DFT results

## K<sub>2</sub>TiO<sub>2</sub>(O<sub>2</sub>) in Cmcm, no. 63
hybrid DFT (HSE06) results
E<sub>form</sub>: -2.04 eV/atom

## Tl<sub>7</sub>Ru<sub>8</sub>O<sub>28</sub> in R-3m, no. 166
DFT (r2SCAN) results
E<sub>form</sub>: -1.01 eV/atom

## ThW<sub>6</sub>S<sub>8</sub> in R-3, no. 148
DFT (r2SCAN) results
E<sub>form</sub>: -0.86 eV/atom

## TlBa<sub>2</sub>ReO<sub>6</sub> in C2/m, no. 12
DFT (r2SCAN) results
E<sub>form</sub>: -2.29 eV/atom

## Pb<sub>7</sub>GdTh<sub>8</sub>SeCl<sub>47</sub> in P1, no. 1
r2SCAN+rVV10 results
E<sub>form</sub>: -2.15 eV/atom

## Y<sub>3</sub>ZrN<sub>4</sub> in Cmmm, no. 65
r2SCAN+rVV10 results
E<sub>form</sub>: -2.05 eV/atom

## m-GaTe
HSE06+D3 results
E<sub>form</sub>: -0.40 eV/atom
measured: formation enthalpy -78 kJ/mol (298 K, calorimetry)

## ScPaHf<sub>23</sub>Si<sub>7</sub>O<sub>64</sub> in P-42m, no. 111
DFT (r2SCAN) results
E<sub>form</sub>: -3.60 eV/atom

## Pd<sub>8</sub>InB in P3m1, no. 156
DFT (PBEsol) results
E<sub>form</sub>: -0.31 eV/atom

## geversite (PtSb<sub>2</sub>)
r2SCAN+rVV10 results
E<sub>form</sub>: -0.53 eV/atom
measured: formation enthalpy -159.6 kJ/mol (powder, high-temperature direct synthesis calorimetry)

## BaMo6O12 in R-3
DFT (r2SCAN) results
E<sub>form</sub>: -2.17 eV/atom

## BeSc<sub>2</sub>GeS<sub>6</sub> in P2<sub>1</sub>/c, no. 14
DFT (r2SCAN) results
E<sub>form</sub>: -1.41 eV/atom

## ZrNbGa<sub>4</sub> in Pmmm, no. 47
DFT (r2SCAN) results
E<sub>form</sub>: -0.47 eV/atom

## Ge<sub>2</sub>SiN<sub>4</sub> in R-3, no. 148
DFT (r2SCAN) results
E<sub>form</sub>: -0.52 eV/atom

## LaZnPO in P4/nmm
r2SCAN+rVV10 results
E<sub>form</sub>: -2.12 eV/atom

## Lu<sub>2</sub>O<sub>2</sub>Te in Amm2, no. 38
DFT (PBEsol) results
E<sub>form</sub>: -2.90 eV/atom